Computed values

We ran HSE06@PBE on MgInAlO4 in Imma and found that its calculated largest energy gap near the Fermi level is 4.303 eV and its calculated HOMO-LUMO gap is 4.303 eV.

When the (010) surface of Sn3SiGe2C6 in Cm (15.3 Å film) is calculated with GGA-PBE, the ionization potential is 4.98 eV.

We ran SevenNet-0 (machine-learned potential) on SiO2 in Pna21 and found that its mean atomic volume is 15.6 Å³ per atom. Measurements on SiO2 (P3221) find a volume of 12.57 Å³/atom (diffraction).

When V6As5P in P-62m is calculated with LAK (remark: doubtful: it includes the strain energy of another functional's geometry), the mixing energy relative to VP and VAs in the P63/mmc structure is 4.097 meV per atom.

We ran LDA on the zirconium disulphide (100) surface in Pca2_1 (6.4 Å film) and found that its E_vac − E_CBM is 3.51 eV.

When the InGa2As3 (010) surface in Imm2 (6.2 Å film) is calculated with WC (remark: doubtful: it includes the strain energy of another functional's geometry), the surface energy is 0.66 J m-2.

When WTiNbVO8 in Pm is calculated with GGA-PBEsol, the density of states within about 0.4 eV of the Fermi energy is 0.477 states/eV per atom, the spin polarization around the Fermi energy is 34.63 % and the largest atomic spin magnetic moment is 1.490 μB.

We ran non-SCC DFTB+LJ (tight binding) on zincblende boron nitride and found that its mean atomic volume is 6.7 Å³ per atom. Experiment gives it a volume of 5.91 Å³/atom (diffraction).